First-principles data

DFT-PBEsol run on V₃W₃Sb₂ [R32, no. 155] finished: volume = 15.4 Å^3/atom
DFT (r2SCAN) run on LiLaNiSi [F-43m, no. 216] finished: volume = 17.1 Å^3/atom
DFT (r2SCAN) run on LaMnGe [Pmmn, no. 59], moments aligned in the same direction (remark: doubtful: it relaxed to a cell whose proportions differ from the given one's by over 8%) finished: volume = 23.1 Å^3/atom
MACE-MPA-0+D3(BJ) (machine-learned potential) run on Ga₂AlAs₃ [Cmc2₁, no. 36], uniaxial strain ∥ [100]: -0.5% finished: volume = 22.9 Å^3/atom
PET-OMat-S (machine-learned potential) run on Sn [C2/m] finished: volume = 39.8 Å^3/atom [experiment: Sn (I41/amd): volume = 27.05 Å³/atom (diffraction)]
r2SCAN+D4 run on C14H12O8S4 [P-1] finished: volume = 11.1 Å^3/atom [experiment: volume = 11.43 Å³/atom (100 K, diffraction)]
SevenNet-l3i5 (machine-learned potential) run on LiAu₂F₄ [Fd-3m, no. 227] finished: volume = 15.8 Å^3/atom
DFT (r2SCAN) run on GaAl3N2P2 [P3m1], -0.75% biaxial strain in the (11-20) plane finished: volume = 15.2 Å^3/atom